Calculated properties

We ran r2SCAN-L on TiNiGe2 [P4/nmm] and found that its computed E$_g$ is 0.00 eV. We ran r2SCAN+rVV10+SOC on a (0 0 1)-oriented tetragonal Rb$_2$PdH$_2$ surface [I4/mmm, tetragonal] (19.0 Å slab) and found that its computed E$_g$ is 1.35 eV. We ran MS0 on a (1 0 0)-oriented tetragonal Si$_2$C surface [I$\bar{4}$m2, tetragonal] (9.7 Å slab) and found that its computed E$_g$ is 0.00 eV. We ran HSE06 on orthorhombic Ti$_2$VSi$_6$ [C222, orthorhombic] and found that its computed E$_g$ is 0.00 eV. We ran HSE06 on trigonal Sr$_5$Ta$_3$SbO$_{15}$ [P3m1, trigonal] and found that its computed E$_g$ is 4.17 eV. When a (0 1 0)-oriented orthorhombic FrHPo surface [Amm2, orthorhombic] (12.5 Å slab) is calculated with HISS, the computed E$_g$ is 0.00 eV. When a (1 1 0)-oriented orthorhombic CoNi$_2$B surface [Cmcm, orthorhombic] (7.8 Å slab) is calculated with PBEsol, the computed E$_g$ is 0.00 eV. When a (0 1 0)-oriented orthorhombic Hf$_3$Pd$_2$NiGaAl$_2$ surface [Amm2, orthorhombic] (6.1 Å slab) is calculated with HSE06, the computed E$_g$ is 0.00 eV. When a (1 0 0)-oriented orthorhombic Rb$_2$KOCl surface [Cmcm, orthorhombic] (8.2 Å slab) is calculated with HSE06, the computed E$_g$ is 1.24 eV. We ran HSEsol on the (001) surface of Y3Ge2Si2 [C2/m] (6.7 Å film) and found that its computed E$_g$ is 0.00 eV. When orthorhombic Cu$_2$HgSnSe$_2$S$_2$ [Fmm2, orthorhombic] is calculated with AM05, the computed E$_g$ is 0.00 eV. We ran GW (G0W0 from PBEsol) on a (1 1 0)-oriented InP surface (18.7 Å slab) and found that its computed E$_g$ is 1.51 eV. As measured, bulk InP (cubic (-43m), F-43m) has a band gap of 1.35 eV. When a two-dimensional (2D) nanosheet of monoclinic MgMn$_2$Cl$_6$ [C2/m, monoclinic] (layer number N = 1) is calculated with r2SCAN+rVV10 (remark: not the ground state), the computed E$_g$ is 3.03 eV. When monoclinic ordered Mg$_{0.25}$Cd$_{0.5}$Zn$_{0.25}$Te [Cm, monoclinic] is calculated with HSE06, the computed E$_g$ is 1.86 eV. We ran HSE06 on the (11-20) surface of LaAuSn [P63mc] (7.1 Å film) and found that its computed E$_g$ is 0.00 eV. When tetragonal Cs$_2$CuAuCl$_6$ [I4/mmm, tetragonal] is calculated with optB88-vdW (remark: doubtful: the result may owe much to the strain of another method's geometry), the computed E$_g$ is 0.85 eV. We ran rev-vdW-DF2 on a slab model of the (111) surface of Rh$_3$Ga (thickness ≈ 13 Å, In substituted for the outermost Ga) and found that its computed E$_g$ is 0.00 eV. When RhPt2Cu8 [C2/m] is calculated with r2SCAN+rVV10, the computed E$_g$ is 0.00 eV. When a (1 1 0)-oriented cubic Fr$_2$TlAlF$_6$ surface [Fm$\bar{3}$m, cubic] (9.6 Å slab) is calculated with HSE06, the computed E$_g$ is 5.45 eV. When tetragonal LuAgTe$_2$ [P$\bar{4}$2$_1$m, tetragonal] is calculated with HSE06, the computed E$_g$ is 1.45 eV. When tetragonal NaAgIn$_2$Te$_4$ [I$\bar{4}$2m, tetragonal] is calculated with r2SCAN, the computed E$_g$ is 0.64 eV. When a (1 0 0)-oriented triclinic ordered Sr$_{0.7}$Ca$_{0.3}$ surface [P$\bar{1}$, triclinic] (11.1 Å slab) is calculated with HSE12s, the computed E$_g$ is 0.00 eV. We ran HSE06 on tetragonal ordered Ge$_{0.2}$Si$_{0.8}$ [I4$_1$/amd, tetragonal] and found that its computed E$_g$ is 1.07 eV. In the lab, Ge0.2Si0.8 (alloy, amorphous) shows an optical gap of 1.62 eV (film, hydrogenated (a-Si1-xGex:H), glow discharge). When a (1 0 1)-oriented tetragonal RaCd$_2$P$_2$ surface [I4/mmm, tetragonal] (12.2 Å slab) is calculated with mTASK, the computed E$_g$ is 1.99 eV. When monoclinic Ni$_2$AuCu$_8$ [C2/m, monoclinic] is calculated with HSE06, the computed E$_g$ is 0.00 eV. We ran HSE06 on a (1 1 0)-oriented tetragonal RuCoCu$_2$ surface [P4/mmm, tetragonal] (5.3 Å slab) and found that its computed E$_g$ is 0.00 eV. When MoO2Cl2 [Pmc21] is calculated with HSE06, the computed E$_g$ is 3.23 eV. When orthorhombic ZnAg$_2$SiS$_4$ [Fmm2, orthorhombic] is calculated with mBJ, the computed E$_g$ is 2.38 eV. In experiments on ZnAg2SiS4 (Pc), the optical gap is 3.28 eV. We ran HISS on a (1 1 0)-oriented tetragonal ordered PbSe$_{0.5}$Te$_{0.5}$ surface [I4$_1$/amd, tetragonal] (8.9 Å slab) and found that its computed E$_g$ is 1.65 eV. As measured, bulk PbSe0.5Te0.5 (alloy, Fm-3m) has a band gap of 0.3 eV (300 K, optical gap). When the (110) surface of ScHfCoZn [P4mm] (6.7 Å film) is calculated with PBEsol+DMFT, the computed E$_g$ is 0.00 eV. We ran HSE12s on a (11$\bar{2}$0)-oriented hexagonal CoCuSn$_2$ surface [P$\bar{6}$m2, hexagonal] (6.0 Å slab) and found that its computed E$_g$ is 0.00 eV. We ran PBEsol on rhombohedral SrNi$_3$ [R$\bar{3}$m, rhombohedral] and found that its computed E$_g$ is 0.00 eV.